FeN4 (iron nitride) in No. 2 (-3% biaxial strain in the (001) plane) was studied in PBEsol+DMFT, where its computed band gap equals 0.00 eV.
YNiSi (yttrium nickel silicide) in No. 187 (on the lattice of YAuSi) was studied in PBEsol, where its computed band gap equals 0.00 eV.
Si7C in No. 25 (-1.6% uniaxial strain along [100]) was studied in GFN1-xTB (tight binding), where its computed band gap equals 0.00 eV.
Within HSE06+D3(BJ), SiP in No. 12 is found to have a computed band gap of 1.22 eV. As measured, SiP (Cmc21) has a band gap of 1.71 eV.
Within DD-RSH-CAM, wurtzite ZnTe in No. 186 is found to have a computed band gap of 2.51 eV. In the lab, ZnTe (P63mc) shows a band gap of 2.3 eV (nanostructure, micro-photoluminescence of single nanowires at room temperature).
Cs5H3F2 in No. 12 (+2.4% biaxial strain in the (001) plane) was studied in PBE0-1/3, where its computed band gap equals 5.18 eV.
Within LDA, Sr2Ru4Si3Ge in No. 38 (at 10 GPa) is found to have a computed band gap of 0.00 eV.
IrNi intermetallic in No. 221 (on the lattice of IrAl) was studied in HSE06, where its computed band gap equals 0.00 eV.